DFT-r2SCAN predicts that the (21-30) InLa3N2 surface (P6_3/mmc, #194) (remark: perhaps lowered by a distortion) has a surface energy of 0.70 J/m^2. r²SCAN+rVV10 predicts that the (001) Pt3Rh6Se16 surface (P2/m, #10) has a surface energy of 0.45 J/m^2. r²SCAN+rVV10 gives Li3SbS4 (I-42m) an E_form of -0.98 eV/atom. DFT-r2SCAN gives Ca4SiTe2 (I-42d, #122) an E_form of -1.27 eV/atom. r²SCAN+U predicts that ordered Ba0.25Sr2.75Fe2O6 (P4mm, #99) has a rigidity modulus of 59 GPa and an elastic modulus of 153 GPa. DFT-r2SCAN gives CaHf15O31 (P1) a computed electronic band gap of 4.24 eV. DFT-r2SCAN gives AsNbO5 (P4/n, #85) a compression modulus of 59 GPa. DFT-HSE06 predicts that ordered LiBa0.5Sr0.5P (P-3m1, #164) has an E_form of -1.07 eV/atom. DFT-HSE06 predicts that C41Si39 (C2, #5) has a computed electronic band gap of 2.11 eV. DFT-r2SCAN predicts that Fe3Ir13 (Amm2) has an E_form of -0.06 eV/atom. DFT-r2SCAN predicts that MoCrAl3Si (C2) has a compression modulus of 140 GPa. RPA on RPBE's orbitals, for r²SCAN+rVV10's lowest face gives rock-salt LaO (Fm-3m) an E_surf (RPA) of 1.07 J/m^2. RPBE against the same mixture relaxed again predicts that Cu4Sb3Y5 (P-3m1, #164) (compare: mixture) has a RPBE formation energy with respect to the mixture of competing phases of 40 meV/atom. DFT-r2SCAN gives MgN2Zr (P3m1, #156) an E_form of -1.52 eV/atom. r²SCAN+rVV10 gives cubic GeTe (Fm-3m, #225) a rigidity modulus of 48 GPa and an elastic modulus of 110 GPa. In the lab, GeTe (R3m) shows a shear modulus of 23.4 GPa (ultrasonic pulse-echo time of flight) and a Young's modulus of 50.9 GPa (resonant ultrasound spectroscopy at room temperature). r²SCAN+rVV10 predicts that GdBi31O16Se32 (P4mm) has an E_hull (compound itself excluded from the hull) of 55 meV/atom and an atomization energy per atom of 3.49 eV/atom.